Calculations on NaBiTi<sub>2</sub>O<sub>6</sub> (P4/mmm, #123) with HSE06 yield a computed band gap E<sub>g</sub> of 3.41 eV. In experiments on Bi0.5Na0.5TiO3 (rhombohedral perovskite, R3c), the band gap is 3.3 eV. Calculations on CuCrOS (Pm, #6) (+3.6% shear strain between [010] and [100]) with PBEsol (remark: doubtful: the cell may not be fully relaxed) yield a min. S–1NN distance of 2.275 Å and a distance from S to its farthest first-shell neighbor of 2.673 Å. With optB88-vdW, we obtain for VN (P-6m2, #187) (on the lattice of WN) (remark: doubtful) a density of states within about 0.2 eV of the Fermi energy of 0.147 states/eV per atom. With vdW-DF-cx, we obtain for LaYC<sub>2</sub>I<sub>2</sub> (Cm, #8) (+3.6% biaxial strain in the (001) plane) an atomic volume of 27.0 Å^3/atom. Calculations on CdSiO3 (R32) with PBEsol yield a theoretical density of 6.117 g/cm³, a ⟨d<sub>NN</sub>⟩ of 1.895 Å, an a-axis lattice constant of 5.239 Å, a unit cell dimension c of 12.91 Å and a mean bond length between the Si site and its 6 nearest neighbours of 1.839 Å. Measurements on CdSiO3 (P21/c) find a density of 4.928 g/cm³. With SevenNet-0 (machine-learned potential), we obtain for MnS (R-3m, #166) (+0.8% biaxial strain in the (0001) plane) an E<sub>strained</sub> − E<sub>unstrained</sub> of 0.733 meV per atom and a mean in-plane stress (negative in compression) of 0.865 GPa. With PBEsol, we obtain for GaAlNP (P3m1, #156) an atomic volume of 15.0 Å^3/atom. Calculations on cubic LaGaO<sub>3</sub> with PBEsol yield a Poisson's ratio (Hill) of 0.264, a longitudinal sound speed in the polycrystalline material of 6.798 km/s, a polycrystalline shear wave velocity of 3.849 km/s and a θ<sub>D</sub> from the mean sound velocity of 563.6 K. Calculations on Rb<sub>2</sub>MoO<sub>4</sub> (C2/m, #12) (+1.5% uniaxial strain along [100]) with PBE (remark: doubtful) yield an electron effective mass of 2.17 mₑ. With PBE, we obtain for ZrTi<sub>2</sub>NbSi<sub>8</sub> (Pm, #6) a density of states within about 0.4 eV of the Fermi energy of 0.361 states/eV per atom. With SevenNet-0 (machine-learned potential), we obtain for KNaTa<sub>2</sub>O<sub>6</sub> (P4/mmm, #123) (+1.2% biaxial strain in the (110) plane) an E<sub>strained</sub> − E<sub>unstrained</sub> of 4.035 meV per atom and a mean in-plane stress (negative in compression) of 4.128 GPa. With r2SCAN, we obtain for Zn3Se2Te (P63mc) an atomic volume of 24.7 Å^3/atom. With PBE, we obtain for Nd3Co3GaAl8 (Pm-3m) an atomic volume of 17.9 Å^3/atom. Calculations on CuPt-ordered InGaAs2 (R3m) with r2SCAN+rVV10 yield a computed lowest direct band-gap energy E<sub>dir</sub> of 0.158 eV. In experiments on Ga0.5In0.5As (alloy, F-43m), the band gap is 0.72 eV (polycrystal, 300 K, direct, n = 5e16 to 2.5e18 cm-3, photoconductivity). With PBEsol, we obtain for NiAg2Cu4 (I4mm) (at 4 GPa) an a-axis lattice constant of 2.744 Å, a unit cell dimension c of 23.08 Å, a theoretical density of 10.10 g/cm³, a ⟨d<sub>NN</sub>⟩ of 2.488 Å, a min. Ni–1NN distance of 2.408 Å and a distance from Ni to its farthest first-shell neighbor of 2.410 Å. With LAK, we obtain for WSiC2 (P63mc) (-4.5% uniaxial strain along [0001], other dimensions held) a density of states within about 0.2 eV of the Fermi energy of 0.422 states/eV per atom. Calculations on SiGe (P-3m1) with Tersoff (force field) (remark: without LO-TO splitting) yield an ω<sub>max</sub>(Γ) of 515 cm-1. Experiment gives Si0.5Ge0.5 (diamond-type random alloy, Fd-3m) a highest zone-centre phonon of 490 cm⁻¹ (film, 300 K, Raman scattering). With PBE, we obtain for LaAgO<sub>2</sub> (P-6m2, #187) (-3% biaxial strain in the (0001) plane) a density of states at the Fermi level of 0.024 states/eV per atom, an E<sub>strained</sub> − E<sub>unstrained</sub> of 15.70 meV per atom and a mean in-plane stress (negative in compression) of -4.882 GPa. With WC, we obtain for SnSi<sub>3</sub> (Pmma, #51) a density of states within about 0.2 eV of the Fermi energy of 0.154 states/eV per atom. Calculations on CoNiAl<sub>2</sub> (P4mm, #99) with PBEsol yield a formation enthalpy of -0.33 eV/atom. Calculations on Sc<sub>3</sub>GaN<sub>4</sub> (P4/mmm, #123) with PBEsol yield a c<sub>44</sub> of 157.8 GPa, a Poisson's ratio (Hill) of 0.212, a longitudinal sound speed in the polycrystalline material of 9.080 km/s, a polycrystalline shear wave velocity of 5.489 km/s and a θ<sub>D</sub> from the mean sound velocity of 816.4 K. Calculations on PtPdNi<sub>2</sub>Si<sub>4</sub> (Pm, #6) (+1% biaxial strain in the (010) plane) with SevenNet-0 (machine-learned potential) yield an E<sub>strained</sub> − E<sub>unstrained</sub> of 0.671 meV per atom and a mean in-plane stress (negative in compression) of 0.782 GPa. With PBE, we obtain for Pb2ZrSnO6 (Pmm2) a formation enthalpy of -1.90 eV/atom. Calculations on AuScSbCl (R3m, #160) (at 1.5 GPa) with PBE yield a computed band gap E<sub>g</sub> of 0.32 eV.